- CdI2-type magnesium diiodide, selenium incorporated on the iodine sublattice, 1 of 18 replaced: PBE+D3(BJ) net spin magnetisation per cell 0.998 μ_B, largest atomic spin magnetic moment 0.406 μ_B
- Eu₃Zn₆As₄P₂ [C2/m, #12]: MACE-MPA-0 (machine-learned potential) bulk elastic modulus 61 GPa
- Al₃Sn [I4/mmm, #139]: PBEsol electronic DOS in a window of about ±0.4 eV centered on the Fermi energy 0.474 states/eV per atom
- ScZnInO4 [R3m], Si substituting for In, 1 in 4: PBEsol (remark: doubtful) substitution energy E_sub -0.5 eV
- (100) LiBeAs surface [P4/nmm, #129], slab thickness = 7.5 Å: HSE06 theoretical energy band gap 1.9 eV
- Zr₃Ti₃NiAl₂ [Amm2, #38]: PBEsol average volume per atom 18 Å^3/atom
- orthorhombic palladium monosilicide: PBEsol mass per unit volume 7.653 g/cc, average nearest-neighbor distance ⟨d_NN⟩ 2.436 Å, length of lattice vector a 5.593 Å, cell parameter along the b axis 3.424 Å, cell parameter along the c axis 6.095 Å, average distance from Si to its 8 nearest neighbors 2.569 Å; vs measured: density 7.76 g/cm³ (MnP type), a = 5.617, b = 3.391, c = 6.153 Å (diffraction, on the paper's own axes)
- Co₃S₄ (cobalt(II,III) sulfide) [I4₁/amd, #141], gallium incorporated on the cobalt sublattice (4-fold site), 1 of 12 replaced: r2SCAN+rVV10 electronic DOS in a window of about ±0.4 eV centered on the Fermi energy 0.290 states/eV per atom, spin polarisation in the vicinity of the Fermi level -48.90 %, net spin magnetisation per cell 8.05 μ_B, largest atomic spin magnetic moment 2.134 μ_B
- Bi2Te2S [R3m], sheet, 3 layers: PBEsol (remark: doubtful) ionisation energy 4.3 eV
- (110) CoNiSi₂ surface [Pmm2, #25], slab thickness = 4.3 Å: LDA vacuum work function 5.0 eV
- LiZnP (lithium zinc phosphide), (110)-oriented film, around 14 Å in thickness: r²SCAN ionisation energy 4.2 eV
- HfZrSi₂Se₂ [Imma, #74]: PET-OMAD-S+D3(BJ) (machine-learned potential) polycrystalline transverse sound velocity 3.296 km s⁻¹, Debye temperature Θ_D from the average sound velocity 421.6 K